DFT results

Compound, Symmetry, Case, Functional, Remark, Result, expt.
Sr₂YFe₃O₈, P4/mmm, -, r²SCAN, -, magnetic moment 0.00 μB/atom, -
LaPtAl₄, Cmcm, -, r²SCAN+rVV10, -, Wulff shape elongation 1.01; equilibrium crystal shape (ECS) flatness 1.03; fractional area of the dominant set of symmetry-equivalent faces on the Wulff polyhedron 19 %; average surface energy of the equilibrium crystal shape 1.486 J m⁻²; 5 nm particle formation energy -0.557 eV per atom; ECS sphericity 0.97, -
PdZnIn, Cmcm, (1 3 0) surface plane, the study of adsorption in HSE06+D4 (starting from r²SCAN's structures), -, energy of adsorption of carbon from D4-corrected HSE06 4.10 eV; HSE06-D4 adsorption energy of CH₃ 0.89 eV; HSE06+D4 adsorption energy difference ΔE_C* − ΔE_CH₃* 3.21 eV, -
K₃Ho(PO₄)₂, P2₁/m, -, HSE06, 4f levels left out, calculated Eg 7.04 eV, -
CoCrO₄, Cmcm, -, HSE06, -, calculated lowest direct bandgap 2.73 eV; density 4.02 g/cm3; decomposition energy (negative if stable) 80 meV atom⁻¹, CoCrO4 (phase not stated): density 4 g/cm³ (298 K)
Sr₁₂Co₅SnSi₁₂O₄₂, P1, -, r²SCAN+U, -, rigidity modulus 42 GPa; Young's modulus 109 GPa, -
tetragonal perovskite CsPbIBr₂, P4/mbm, -, r²SCAN, -, calculated Eg 1.98 eV, -
Ca₅ZnO₆, C2/m, -, "HSE06 with spin-orbit coupling where it matters, at 300 K", -, electron density-of-states effective mass (HSE06) 0.41 m₀, -
Y4C7, P21/c, interstitial Al, r²SCAN, -, binding energy Eb of one inserted Al atom -2.58 eV; insertion voltage for a single Al atom -0.86 V; relaxation volume Ω_rel of an interstitial aluminum atom 11.3 Å3; change in total magnetization of the cell upon insertion of one Al atom 0.00 μB, -
CaCu3Ti4O12, Im-3, -, PBEsol, -, incompressibility 223 GPa, "bulk modulus 212 GPa (powder, energy-dispersive X-ray diffraction to 46 GPa at room temperature)"
Hf₂Ni₃Si, P6₃/mmc, -, r²SCAN, -, Wulff shape elongation 1.03; equilibrium crystal shape (ECS) flatness 1; fractional area of the dominant set of symmetry-equivalent faces on the Wulff polyhedron 29.5 %; average surface energy of the equilibrium crystal shape 2.27 J m⁻²; 5 nm particle formation energy -0.418 eV per atom; ECS sphericity 0.98, -
K₃W₂N₅, I4₁, -, r²SCAN, -, magnetic moment 0.00 μB/atom, -
Mg₇ReO₆(O₂)₅, P1, -, PBE0, -, average volume per atom 9.8 Å³/atom, -
Fe₂Ga₂S₅, P3̄m1, -, r²SCAN+rVV10, -, E_form -0.65 eV per atom, -
ordered Ag₂Te₀.₅Se₂.₅, I4/m, (0 0 1) surface plane, the study of adsorption in HSE06+D4 (starting from r²SCAN+rVV10's structures), -, HSE06-D4 adsorption energy of CO -0.27 eV, -
L12 Fe₃Pt, -, (1 1 1) surface plane, "the study of a molecule's splitting in DFT (r²SCAN, on a path from the gas that only a learned potential relaxed)", on (111), DFT-r2SCAN reaction barrier for H₂S dissociation starting from the free molecule and clean surface 0.00 eV, -
ScRhZn, Cmcm, (0 1 1) surface plane, r²SCAN, -, E_surf 1.46 J m⁻², -
Nb5Si4, P41212, "face: (1 1 0), rich: Si", r²SCAN, -, (110) surface energy γ for the lowest-energy termination at the silicon-rich limit 1.74 J m⁻², -
Ta₃ZnN, Cmcm, -, r²SCAN, -, E_form -0.62 eV per atom, -
AcMnO₃, Pm3̄m, -, r²SCAN+rVV10, -, incompressibility 192 GPa, -
In5Sn, Cmmm, -, r²SCAN, -, average volume per atom 26.6 Å³/atom, -
PbZrO₃, Pbam, -, BEEF-vdW, -, average volume per atom 14.8 Å³/atom, "volume 14.25 Å³/atom (300 K, diffraction)"
InGeTe₃, R3̄, -, optB86b-vdW, -, density 5.97 g/cm3; decomposition energy (negative if stable) 9 meV atom⁻¹, -
tialite (Al₂TiO₅), -, -, an optimally tuned hybrid (PBE-based), -, min. direct gap minus Eg (optimally tuned hybrid DFT) 0.26 eV; SR exact-exchange weight from optimal tuning 28.7 %; Wannier function spread (tuning orbital) 0.98 Å², -